Q: What does PBE give for MnFe2As in Fm-3m?
A: The ΔHf is -0.03 eV/atom.

Task: estimate the r²SCAN result for KPtPb in No. 198.
Answer: crystal density 7.47 g/cm3, cohesion energy 3.39 eV/atom and density of states at the Fermi energy 0.42 per eV per atom

Q: What does r2SCAN+U give for Li₅Fe₃F₁₂ in No. 1 (remark: the magnetic order is undecided)?
A: The magnetic moment per atom is 0.25 μB per atom.

Q: What does LDA give for KZnBi in No. 187?
A: The ΔHf is -0.27 eV/atom.

Task: estimate the r²SCAN result for ilmenite-type CuVO₃ in No. 148.
Answer: crystal density 5.47 g/cm3, formation energy with respect to competing phases -7 meV/atom and cohesion energy 5.33 eV/atom

Task: estimate the r2SCAN+rVV10 with independent particles and HSE06's gap result for In₃AlAs₂P₂ in No. 26 (gap: HSE06, wavelength: 589, thickness: 500).
Answer: high-frequency dielectric constant ε∞ in the independent-particle approximation 9.20

Task: estimate the r²SCAN result for Ba2Si5N8 in R3m.
Answer: crystal density 4.35 g/cm3, formation energy with respect to competing phases 66 meV/atom and cohesion energy 5.69 eV/atom

Q: What does r²SCAN give for Sr2Ag2In in P4/mbm?
A: The average volume per atom is 28.9 Å³/atom.

Q: What does r²SCAN give for KBa2Cd3Pb3 in P63/mcm?
A: The crystal density is 6.68 g/cm3, the formation energy with respect to competing phases is 48 meV/atom, the cohesion energy is 2.29 eV/atom and the density of states at the Fermi energy is 0.53 per eV per atom.

Task: estimate the r²SCAN result for RaBaCoF6 in I4mm.
Answer: magnetic moment per atom 0.00 μB per atom

Q: What does r²SCAN give for BaRu2Sb2 in I4/mmm?
A: The bulk modulus B is 62 GPa.

Q: What does r2SCAN+U give for Li3Co2O5 in C2?
A: The average volume per atom is 7.9 Å³/atom.

Task: estimate the r2SCAN with spin-orbit coupling, self-consistent result for MnOsIrGa in No. 216.
Answer: self-consistent r2SCAN magnetocrystalline anisotropy constant K 17.00 MJ/m³ and magnetocrystalline anisotropy energy per magnetic site in r2SCAN with self-consistent spin-orbit coupling 5.777 meV

Q: What does r2SCAN+rVV10 give for Li₂CdCl₄ in No. 74?
A: The magnetic moment per atom is 0.00 μB per atom.

Q: What does r²SCAN give for Ni₄BP in No. 11?
A: The ΔHf is -0.40 eV/atom.

Task: estimate the r2SCAN+U result for Co4Fe5Ge3O16 in Cm.
Answer: magnetic moment per atom 0.00 μB per atom

Task: estimate the r²SCAN result for WNi₆Be in No. 123.
Answer: magnetic moment per atom 0.00 μB per atom

Q: What does r²SCAN give for NaSr₄N₂I₃ in No. 187?
A: The magnetic moment per atom is 0.00 μB per atom.

Task: estimate the r²SCAN result for NdMn₆GaSn₅ in No. 187 (remark: 4f moments left out).
Answer: maximum on-site magnetic moment 3.78 μB, saturation magnetic polarisation Js 0.00 T, magnitude of the spin polarisation P at the Fermi energy 0.0 % and energy of the lowest non-ferromagnetic order relative to the ferromagnetic state -10 meV per magnetic atom

Q: What does r2SCAN+rVV10 give for Si₃AsP₂ in No. 189?
A: The crystal density is 2.65 g/cm3, the formation energy with respect to competing phases is 24 meV/atom and the cohesion energy is 4.23 eV/atom.

Task: estimate the r²SCAN result for Ca5IrZn4 in P-1.
Answer: average volume per atom 25.4 Å³/atom

Q: What does PBE give for TaCuAl in Cmcm?
A: The crystal density is 10.29 g/cm3, the formation energy with respect to competing phases is -47 meV/atom and the density of states at the Fermi energy is 0.53 per eV per atom.

Q: What does r2SCAN+rVV10 give for PbMgGe₂O₆ in No. 148?
A: The average volume per atom is 12.3 Å³/atom.

Task: estimate the r2SCAN+rVV10 result for RbPaSe₃ in No. 166.
Answer: crystal density 5.30 g/cm3, formation energy with respect to competing phases 38 meV/atom and cohesion energy 4.67 eV/atom

Q: What does r2SCAN+rVV10 give for LiGa₂IBr₆ in No. 4?
A: The crystal density is 3.68 g/cm3, the formation energy with respect to competing phases is 38 meV/atom and the cohesion energy is 2.81 eV/atom.

Task: estimate the r²SCAN result for HfRh₃ in No. 221 (without spin polarization).
Answer: average volume per atom 15.0 Å³/atom
Experiment gives HfRh3 (Pm-3m) a volume of 14.96 Å³/atom (diffraction).

Task: estimate the r2SCAN+D4 result for WSeS in No. 160.
Answer: ΔHf -0.76 eV/atom

Task: estimate the r2SCAN+U result for Mn2O3(OH) in C2/m.
Answer: average volume per atom 10.3 Å³/atom

Task: estimate the r²SCAN result for RbMnO4 in Pnma.
Answer: ΔHf -1.57 eV/atom

Task: estimate the r²SCAN result for Mn₂P in No. 62.
Answer: crystal density 6.50 g/cm3, formation energy with respect to competing phases -62 meV/atom, cohesion energy 3.83 eV/atom and density of states at the Fermi energy 0.25 per eV per atom
As measured, Mn2P (Fe2P type, P-62m) has a density of 6.32 g/cm³.

Task: estimate the PBE result for Na2ZnTe2 in Ibam.
Answer: ΔHf -0.74 eV/atom

Q: What does r2SCAN+rVV10 give for Bi₂SiO₄Cl₂ in No. 15?
A: The magnetic moment per atom is 0.00 μB per atom.